Task: estimate the PET-MAD-S 1.6 (machine-learned potential) result for Cd₂CaP₂ (P3̄m1, No. 164).
Answer: shear modulus (Hill average) 34.75 GPa, Young's modulus (Hill average) 87.06 GPa, elastic constant C11 115.9 GPa, elastic constant C12 39.69 GPa, elastic constant C13 31.34 GPa and elastic constant C33 95.40 GPa

Task: estimate the DFT-PBE result for Pb₄CoKRb₂ (Pmmn, No. 59).
Answer: volume 40.1 Å³/atom

Task: estimate the RPBE result for PbBaOS (R3m, No. 160) (-1% strain applied along the [0001] axis).
Answer: volume 25.9 Å³/atom

Task: estimate the DFT-HSE06 result for Cd₄PbSe₅ (C2/m, No. 12).
Answer: computed smallest direct gap 1.703 eV

Task: estimate the LAK result for Y2ScInN4 (R3m) (remark: doubtful: it includes the strain energy of another functional's geometry).
Answer: energy of formation -1.42 eV/atom

Task: estimate the GW (G0W0 from PBEsol) result for ZnMgO₂ (R3m, No. 160) (+1.5% (0001) biaxial strain).
Answer: computed smallest direct gap 3.166 eV
Experimentally, ZnMgO2 (alloy, P63mc) has a band gap of 4.5 eV (film).

Q: What does DFT-PBEsol give for ZrHfO₄ (P4̄m2, No. 115) (remark: doubtful)?
A: The hole mass (harmonic mean over directions) is 1.583 m_e.

Q: What does PET-OMat-S (machine-learned potential) give for In₄As₃Sb (Amm2, No. 38) (-1.5% (001) biaxial strain)?
A: The energy relative to the unstrained cell is 2.755 meV/atom and the mean in-plane stress, positive in tension is -0.954 GPa.

Task: estimate the LAK result for Ag6InSi (P4/mmm) (+1.5% biaxial strain in the (001) plane).
Answer: density of states within about 0.2 eV of the Fermi level 0.300 states/eV per atom

Q: What does revPBE give for NiPb2 (Pnnm) (on the lattice of NiSb2)?
A: The density of states within about 0.2 eV of the Fermi level is 0.560 states/eV per atom.

Q: What does GLLB-SC give for Ga₂PCl (P6̄m2, No. 187)?
A: The hole mass (harmonic mean over directions) is 2.057 m_e.

Task: estimate the DFT-PBEsol result for Al₃IrRu₄Ti₂ (P4mm, No. 99) (-2.4% (001) biaxial strain).
Answer: volume 13.2 Å³/atom

Q: What does revPBE give for SnGe3 (C2/m) (remark: doubtful)?
A: The density of states within about 0.2 eV of the Fermi level is 0.049 states/eV per atom.

Task: estimate the DFT-PBEsol result for MoW₂Si₆ (C2/m, No. 12) (+0.75% strain applied along the [100] axis).
Answer: density of states within about 0.2 eV of the Fermi level 0.090 states/eV per atom, energy relative to the unstrained cell 1.134 meV/atom and uniaxial stress, positive in tension 3.690 GPa

Q: What does DFT-PBEsol give for Nb₄CN₃ (Pmmm, No. 47)?
A: The computed band gap is 0.00 eV.

Task: estimate the DFT-PBE result for NiRu (R-3m) (+1.2% biaxial strain in the (0001) plane).
Answer: density of states within about 0.2 eV of the Fermi level 1.545 states/eV per atom, mean Fermi velocity 3.011 10⁵ m/s, energy relative to the unstrained cell 6.054 meV/atom and mean in-plane stress, positive in tension 6.033 GPa